DFT results

1. Ti28Au12Si2C21 (space group P1): DFT (r2SCAN) mean atomic volume 12.7 Å³ per atom
2. Na2IrN (space group P3121): r2SCANh mean atomic volume 15.6 Å³ per atom
3. niobium pentoxide (space group C2/m): DFT (r2SCAN) mean atomic volume 13.7 Å³ per atom [experimental value: Nb2O5 (C2/c): volume = 11.91 Å³/atom (diffraction)]
4. RbInO2 (space group I-42d): DFT (r2SCAN) mean atomic volume 19.3 Å³ per atom
5. MgIr2 (space group P63/mmc): DFT (r2SCAN) mean atomic volume 16.2 Å³ per atom [experimental value: volume = 16.17 Å³/atom (diffraction)]
6. GdAl23GeSi5O48 (space group P1): DFT (r2SCAN) mean atomic volume 9.7 Å³ per atom
7. ScMoAs22Te12Se24 (space group Pm): r2SCAN+rVV10 mean atomic volume 26.1 Å³ per atom
8. LiGdMg10Se12 (space group P3m1): DFT (r2SCAN) mean atomic volume 21.0 Å³ per atom